DFT results

PBEsol predicts that MgLiH2 [P4/mmm, No. 123] (P = 10 GPa) has an elastic modulus C13 of 30.10 GPa, an elastic modulus C33 of 109.9 GPa, an elastic modulus C44 of 9.91 GPa, a Poisson's ratio (Hill) of 0.349, a longitudinal sound velocity vl (polycrystalline) of 8.251 km s⁻¹ and a vt (polycrystal) of 3.975 km s⁻¹.
RPBE predicts that Pb2SbF [P4/mmm] (on the lattice of Ba2SbF) has an elastic modulus C13 of 3.48 GPa, an elastic modulus C33 of 27.04 GPa, an elastic modulus C44 of 8.85 GPa and a Poisson's ratio (Hill) of 0.263.
r²SCAN predicts that SnHfSi2O8 [I-4m2, No. 119] has an elastic modulus C13 of 155.2 GPa, an elastic modulus C33 of 480.3 GPa and an elastic modulus C44 of 104.1 GPa.
PBEsol+D3 predicts that Mg4S3Te [P3m1] has an elastic modulus C13 of 39.87 GPa, an elastic modulus C33 of 74.62 GPa, an elastic modulus C44 of 11.63 GPa, a Poisson's ratio (Hill) of 0.376, a longitudinal sound velocity vl (polycrystalline) of 5.184 km s⁻¹ and a vt (polycrystal) of 2.311 km s⁻¹.
PBEsol gives MgCd2ZnS4 [P3m1] an elastic modulus C13 of 44.69 GPa, an elastic modulus C33 of 111.0 GPa, an elastic modulus C44 of 16.13 GPa, a Poisson's ratio (Hill) of 0.360, a longitudinal sound velocity vl (polycrystalline) of 4.705 km s⁻¹ and a vt (polycrystal) of 2.199 km s⁻¹.
PBE gives HgMgS2 [R3m, No. 160] an elastic modulus C13 of 35.00 GPa, an elastic modulus C33 of 84.73 GPa and an elastic modulus C44 of 14.98 GPa.
optB86b-vdW gives TaNbC2 [P4/mmm] an elastic modulus C13 of 132.1 GPa, an elastic modulus C33 of 700.5 GPa and an elastic modulus C44 of 169.6 GPa.
PBEsol predicts that GaSc4N5 [I4/m] has an elastic modulus C13 of 121.5 GPa, an elastic modulus C33 of 388.6 GPa and an elastic modulus C44 of 161.2 GPa.
optB88-vdW predicts that MoWO4 [P-6m2, No. 187] has an elastic modulus C13 of 21.77 GPa, an elastic modulus C33 of 80.71 GPa and an elastic modulus C44 of 16.67 GPa.
LDA gives MoSeTe [P-6m2] an elastic modulus C13 of 14.89 GPa, an elastic modulus C33 of 56.75 GPa, an elastic modulus C44 of 23.71 GPa and a Poisson's ratio (Hill) of 0.196.
vdW-DF-cx gives ZnSiN2 [P3m1] an elastic modulus C13 of 81.64 GPa, an elastic modulus C33 of 387.9 GPa, an elastic modulus C44 of 69.75 GPa, a Poisson's ratio (Hill) of 0.276, a longitudinal sound velocity vl (polycrystalline) of 7.914 km s⁻¹ and a vt (polycrystal) of 4.401 km s⁻¹.
LDA predicts that In4Se3S [P3m1, No. 156] has an elastic modulus C13 of 14.04 GPa, an elastic modulus C33 of 38.27 GPa and an elastic modulus C44 of 8.65 GPa.
PBEsol gives MnCs4As2Cl12 [R-3m, No. 166] an elastic modulus C13 of 9.15 GPa, an elastic modulus C33 of 32.34 GPa and an elastic modulus C44 of 8.77 GPa.
PBE predicts that Al3As2P [P3m1, No. 156] has an elastic modulus C13 of 35.90 GPa, an elastic modulus C33 of 144.8 GPa, an elastic modulus C44 of 37.20 GPa, a Poisson's ratio (Hill) of 0.256, a calculated Vickers hardness (empirical relation) of 6.359 GPa and a longitudinal sound velocity vl (polycrystalline) of 6.327 km s⁻¹.
PBE+D3 predicts that InGaS2 [P63mc] has an elastic modulus C13 of 12.98 GPa, an elastic modulus C33 of 60.18 GPa and an elastic modulus C44 of 12.66 GPa.
Measurements on unstrained CaMg2Sb2 (P-3m1) find a longitudinal speed of sound of 4.33 km/s (polycrystal) and a transverse speed of sound of 2.716 km/s (polycrystal). r2SCAN+D4 predicts that CaMg2Sb2 [P-3m1] (on the lattice of CaMg2Bi2) has an elastic modulus C13 of 14.93 GPa, an elastic modulus C33 of 65.20 GPa, an elastic modulus C44 of 26.06 GPa, a Poisson's ratio (Hill) of 0.197, a longitudinal sound velocity vl (polycrystalline) of 4.367 km s⁻¹ and a vt (polycrystal) of 2.682 km s⁻¹.
PBE predicts that NaPbO2 [P4/mmm, No. 123] has an elastic modulus C13 of 33.73 GPa, an elastic modulus C33 of 270.9 GPa and an elastic modulus C44 of 46.04 GPa.
PBEsol gives Zn3CaO4 [I-42m, No. 121] an elastic modulus C13 of 115.6 GPa, an elastic modulus C33 of 130.5 GPa, an elastic modulus C44 of 48.16 GPa, a Poisson's ratio (Hill) of 0.392, a longitudinal sound velocity vl (polycrystalline) of 5.826 km s⁻¹ and a vt (polycrystal) of 2.456 km s⁻¹.
PBE+D3(BJ) predicts that Mo2W2S7Te [P3m1, No. 156] has an elastic modulus C13 of 11.46 GPa, an elastic modulus C33 of 67.88 GPa, an elastic modulus C44 of 21.87 GPa and a Poisson's ratio (Hill) of 0.202.
PBE gives WC-type molybdenum mononitride an elastic modulus C13 of 218.9 GPa, an elastic modulus C33 of 720.9 GPa, an elastic modulus C44 of 114.1 GPa, a Poisson's ratio (Hill) of 0.293, a longitudinal sound velocity vl (polycrystalline) of 7.976 km s⁻¹ and a vt (polycrystal) of 4.311 km s⁻¹.
Experimentally, Ru (P63/mmc) has a C13 of 167.4 GPa (hexagonal, single crystal, 293 K, ultrasonic), a C33 of 633.7 GPa (hcp, single crystal, 173 K) and a C44 of 181 GPa (hcp, 300 K). PBEsol gives hexagonal close-packed ruthenium metal an elastic modulus C13 of 191.9 GPa, an elastic modulus C33 of 721.0 GPa, an elastic modulus C44 of 209.6 GPa, a polarization-averaged intraband plasma energy of 8.913 eV, an ab-plane unscreened plasma frequency of 8.525 eV and a ħω_p,c of 9.643 eV.
PBEsol gives Al2CuPt [P4/mmm, No. 123] an elastic modulus C13 of 158.6 GPa, an elastic modulus C33 of 184.3 GPa, an elastic modulus C44 of 92.59 GPa, a Poisson's ratio (Hill) of 0.365, a longitudinal sound velocity vl (polycrystalline) of 4.962 km s⁻¹ and a vt (polycrystal) of 2.288 km s⁻¹.
vdW-DF-C09 predicts that PdPb2 [I4/mmm, No. 139] has an elastic modulus C13 of 51.24 GPa, an elastic modulus C33 of 67.72 GPa, an elastic modulus C44 of 7.45 GPa, a Poisson's ratio (Hill) of 0.403, a longitudinal sound velocity vl (polycrystalline) of 2.558 km s⁻¹ and a vt (polycrystal) of 1.033 km s⁻¹.
PBE predicts that Y2GaN3 [P3m1, No. 156] has an elastic modulus C13 of 97.83 GPa, an elastic modulus C33 of 130.3 GPa and an elastic modulus C44 of 45.44 GPa.
LDA gives La2SSe2 [P-6m2, No. 187] an elastic modulus C13 of 14.86 GPa, an elastic modulus C33 of 128.8 GPa, an elastic modulus C44 of 6.16 GPa, a Poisson's ratio (Hill) of 0.414, a longitudinal sound velocity vl (polycrystalline) of 3.812 km s⁻¹ and a vt (polycrystal) of 1.464 km s⁻¹.
PBE gives Pt2LiZn [P4/mmm] an elastic modulus C13 of 115.2 GPa, an elastic modulus C33 of 206.7 GPa, an elastic modulus C44 of 78.22 GPa, a Poisson's ratio (Hill) of 0.325, a longitudinal sound velocity vl (polycrystalline) of 3.868 km s⁻¹ and a vt (polycrystal) of 1.971 km s⁻¹.
WC predicts that ZrN [P-6m2] has an elastic modulus C13 of 90.23 GPa, an elastic modulus C33 of 649.0 GPa and an elastic modulus C44 of 80.08 GPa.
LDA gives ScInN2 [P3m1, No. 156] an elastic modulus C13 of 126.2 GPa, an elastic modulus C33 of 84.67 GPa and an elastic modulus C44 of 69.04 GPa.
r²SCAN predicts that AlScYN3 [P3m1, No. 156] has an elastic modulus C13 of 92.96 GPa, an elastic modulus C33 of 449.2 GPa and an elastic modulus C44 of 125.7 GPa.
PBE gives CuSn [P4/mmm, No. 123] (fixed AlCu cell) an elastic modulus C13 of 283.4 GPa, an elastic modulus C33 of 356.3 GPa and an elastic modulus C44 of 38.79 GPa.
PBE gives MgBaSe2 [R-3m, No. 166] an elastic modulus C13 of 30.87 GPa, an elastic modulus C33 of 80.50 GPa and an elastic modulus C44 of 25.97 GPa.
PBEsol gives Al2Ru [P4/mmm, No. 123] an elastic modulus C13 of 89.61 GPa, an elastic modulus C33 of 339.7 GPa and an elastic modulus C44 of 74.61 GPa.